When rhombohedral InBGaAl$_2$P$_5$ [#160] is calculated with DFT (PBEsol), the volume is 20 Å³ per atom.
When delafossite AgInO2 [R-3m] (-3.6% biaxial strain in the (10-10) plane) is calculated with PET-OMAD-S (machine-learned potential), the volume is 14 Å³ per atom. As measured, unstrained AgInO2 (R-3m) has a volume of 14.63 Å³/atom (diffraction).
When rhombohedral Ta$_2$Si$_3$C$_5$ [#160] is calculated with PET-OMat-S (machine-learned potential), the volume is 12 Å³ per atom.
We ran PET-OMat-S (machine-learned potential) on β-tin Si [I41/amd] and found that its volume is 15 Å³ per atom. In the lab, Si (Fd-3m) shows a volume of 20.02 Å³/atom (298 K, diffraction).
We ran PBE+U on trigonal MnNa$_5$SbO$_6$ [#163] and found that its volume is 14 Å³ per atom.
We ran DFT (PBE) on Al and found that its volume is 16 Å³ per atom. As measured, Al (Fm-3m) has a volume of 16.41 Å³/atom (diffraction).
When fluorite-type SiO$_2$ is calculated with r2SCAN meta-GGA, the volume is 8 Å³ per atom. Measurements on SiO2 (P3221) find a volume of 12.55 Å³/atom (diffraction).
We ran DFT (PBEsol) on Sn3SiGe4 [R3] (-1% biaxial strain in the (0001) plane) and found that its volume is 23 Å³ per atom.
We ran EAM (force field) on cubic Ni$_3$Pd [#225] and found that its volume is 12 Å³ per atom.
We ran DFT (PBEsol) on orthorhombic In$_2$NP [#26] and found that its volume is 20 Å³ per atom.
When rhombohedral MoTi$_4$N$_5$ [#166] (-1.5% uniaxial strain parallel to [0001]) is calculated with PET-OMAD-S (machine-learned potential), the volume is 9 Å³ per atom.
When trigonal S [#154] is calculated with vdW-DF, the volume is 26 Å³ per atom. When S (Fddd) is measured, the volume is 25.76 Å³/atom (298 K, diffraction).
When tetragonal ScLaO$_3$ [#140] (external pressure of 2.5 GPa) is calculated with DFT (PBEsol), the volume is 13 Å³ per atom. Experiment gives ScLaO3 (Pnma) at ambient pressure a volume of 13.31 Å³/atom (diffraction).
We ran MACE-MPA-0 (machine-learned potential) on CdZn5O6 [P3m1] (at 8 GPa) and found that its volume is 12 Å³ per atom.
We ran SevenNet-l3i5 (machine-learned potential) on RuCo5 [P-3m1] and found that its volume is 12 Å³ per atom.
When hexagonal Al$_3$LaC$_3$ [#194] (biaxial ε$_∥$ = -2.4%, (0001) plane) is calculated with DFT (PBEsol), the volume is 13 Å³ per atom.